Calculated properties

NiH₂P₂O₆·6H₂O (space group No. 14) | DFT-HSE06 | theoretical E_gap 6.4 eV
As1 N1 Np2 O1 (space group No. 156) | DFT-r2SCAN | As atomic magnetic moment μ(As) -0.19 μB | O atomic magnetic moment μ(O) -0.05 μB | N atomic magnetic moment μ(N) -0.20 μB
C3 Ge3 Ti4 V2 (space group No. 15) | DFT-r2SCAN | Bader volume averaged over Ti sites 9.2 Å³ | Bader volume averaged over V sites 9.3 Å³ | Bader volume averaged over Ge sites 20.2 Å³ | Bader volume averaged over C sites 12.2 Å³
Cs1 O7 P2 Ru1 (space group No. 5) | DFT-r2SCAN | electron effective mass for density of states calculations 9.9 mₑ | conduction-band effective DOS at room temperature 7.9e+20 per cm³ | splitting between the lowest CB and the next like-spin CB 1.46 eV | absolute energy difference between the majority- and minority-spin conduction band edges 1.03 eV | effective mass of holes 9.6 mₑ | mh* (DOS) 6.1 mₑ
YRh4Sn3 (space group R-3m) | DFT-r2SCAN | formation energy -0.6 eV atom⁻¹
C₁₆H₃₉NaO₆Si₃ (space group No. 146) | r2SCAN+rVV10 | theoretical direct band gap 3.99 eV
In1 O8 P2 V1 (space group No. 12) | r2SCAN+U | 3p-projected electron count per P site in the occupied bands 1.0 | mean energy of the filled phosphorus 3p states measured from the valence band edge -6.55 eV | 2p-projected electron count per O site in the occupied bands 5.0 | mean energy of the filled oxygen 2p states measured from the valence band edge -4.32 eV
Cl8 Ge2 Na1 Sc1 (space group No. 2) | DFT-HSE06 | theoretical E_gap 4.0 eV
Ca3Cu4Ga2 (space group C2/m) | DFT-r2SCAN | bare plasma frequency ωpl 3.93 eV | rms band velocity at the Fermi level 5.12 ×10⁵ m/s | product of electrical resistivity ρ and carrier mean free path λ 18.8 ×10⁻¹⁶ Ω m² | plasma frequency along the direction where it is lowest 2.25 eV | maximum plasma frequency 5.08 eV | resistivity–mean free path product along the best axis 12.7 ×10⁻¹⁶ Ω m²
Si2 Ti1 (space group No. 62) | DFT-r2SCAN | L* (CIELAB colour) 78 | CIELAB a* 1 | color parameter b* 1 | CIELAB chroma 2
Au1 Y1 (space group No. 62) | DFT-r2SCAN | atomic volume 24 A^3/atom; vs measured: Au1 Y1 (Pm-3m): volume 22.54 Å³/atom (diffraction)
zinc-blende GaP (space group No. 216) | r2SCAN+SOC | ΔSO 0.081 eV | magnitude of the valence-band spin splitting 0.00 meV | energy separation of the spin-split conduction bands 0.00 meV
As4 Ni1 Pd3 Ti1 Zr2 (space group No. 6) | DFT-r2SCAN | 4d-projected electron count per Pd site in the occupied bands 9.2 | normalized first moment of the occupied Pd 4d projected density of states about EF -3.69 eV | 4s-projected electron count per As site in the occupied bands 1.6 | normalized first moment of the occupied As 4s projected density of states about EF -12.06 eV | 4p-projected electron count per As site in the occupied bands 3.8 | normalized first moment of the occupied As 4p projected density of states about EF -4.13 eV
Cr1 Se4 V1 (space group No. 187) | r2SCAN+rVV10 | atomic volume 20 A^3/atom
Ca1 Ga1 Pd2 Si1 (space group No. 129) | DFT-r2SCAN | real part of the relative permittivity at 633 nm -14 | ε2 at 633 nm 9.5
F7 K2 W1 (space group No. 15) | DFT-HSE06 | theoretical direct band gap 1.96 eV
Fe1 N1 Ni2 Zn1 (space group No. 123) | DFT-r2SCAN | magnetic moment 0.0 μB/atom
Mn2 Ta3 (space group No. 123) | DFT-r2SCAN | 5d-projected electron count per Ta site in the occupied bands 4.0 | normalized first moment of the occupied Ta 5d projected density of states about EF -2.61 eV | 3d-projected electron count per Mn site in the occupied bands 6.0 | normalized first moment of the occupied Mn 3d projected density of states about EF -1.92 eV
Cs4PbMg3F12 (space group R-3m) | DFT-r2SCAN | 5p-projected electron count per Cs site in the occupied bands 5.9 | mean energy of the filled cesium 5p states measured from the valence band edge -5.67 eV | 6s-projected electron count per Pb site in the occupied bands 1.9 | mean energy of the filled lead 6s states measured from the valence band edge -4.15 eV | 6p-projected electron count per Pb site in the occupied bands 0.7 | mean energy of the filled lead 6p states measured from the valence band edge -3.48 eV
In3O3(PO4) (space group R3m) | r2SCAN shifted to the HSE06 gap | long-wavelength limit of the optical refractive index n∞ 1.77 | ε∞ 3.12 | refractive index n (λ = 589 nm) 1.80 | optical anisotropy Δn in the long-wavelength limit 0.030 | birefringence at 589 nm 0.031 | Abbe number (νd) 35
Fe4 La1 Sn6 (space group No. 121) | DFT-r2SCAN (remark: metallic, and in good metals electrons carry most of the heat) | K/μ 3.07 | longitudinal elastic wave velocity (vl) 3.76 km s⁻¹ | transverse elastic wave velocity vt 1.79 km s⁻¹ | mean sound speed 2.02 km s⁻¹ | characteristic Debye temperature Θ 217 K | κL,min 0.53 W m⁻¹ K⁻¹
TiNbGe (space group P-62m) | DFT-r2SCAN | real part of the relative permittivity at 633 nm -4.7 | ε2 at 633 nm 31
Bi2 Ca1 In5 (space group No. 55) | r2SCAN+rVV10 | atomic volume 28 A^3/atom
YZr4Co5 (space group P4/mmm) | DFT-r2SCAN | product of resistivity and electron mean free path along the least favourable axis 23.1 ×10⁻¹⁶ Ω m² | spin polarization of the current 56 %
As1 Mn3 (space group No. 107) | DFT-r2SCAN | 3d-projected electron count per Mn site in the occupied bands 5.7 | normalized first moment of the occupied Mn 3d projected density of states about EF -2.75 eV | 4s-projected electron count per As site in the occupied bands 1.7 | normalized first moment of the occupied As 4s projected density of states about EF -12.35 eV | 4p-projected electron count per As site in the occupied bands 4.1 | normalized first moment of the occupied As 4p projected density of states about EF -4.80 eV
TlPaNpO6 (space group Imma) | DFT-r2SCAN | electron m* (∥ a) 1.7 mₑ | me* along c 43 mₑ
Al1 Mg1 Ni1 (space group No. 62) | DFT-r2SCAN | product of resistivity and electron mean free path along the least favourable axis 13.0 ×10⁻¹⁶ Ω m²
MnRh5Ga4 (space group P4/mmm) | DFT-r2SCAN | G-modulus 90.0 GPa | Young's modulus (Y) 235 GPa | Poisson's ratio σ 0.31 | density 10.3 g/cm³ | bulk modulus 203 GPa | universal anisotropy 0.02
Al5 Ir4 Pt1 (space group No. 123) | DFT-r2SCAN | wavelength of the dip in reflectivity 400 nm | reflectance at the local minimum of the reflection spectrum 34 %
C1 O1 S2 Y4 (space group No. 10) | DFT-r2SCAN | imaginary dielectric function ε2 (interband only) at 0.5 eV 24 | imaginary dielectric function ε2 (interband only) at 0.75 eV 15 | imaginary dielectric function ε2 (interband only) at 1 eV 13 | imaginary dielectric function ε2 (interband only) at 1.25 eV 7.1 | imaginary dielectric function ε2 (interband only) at 1.5 eV 5.3 | imaginary dielectric function ε2 (interband only) at 2 eV 2.4
Ag1 Bi1 (space group No. 11) | r2SCAN+rVV10 | real part of the relative permittivity at 633 nm -13 | ε2 at 633 nm 20
Ca3UPu2N6 (space group C2/m) | DFT-r2SCAN | bandgap calculated with spin–orbit coupling (SOC) 0.00 eV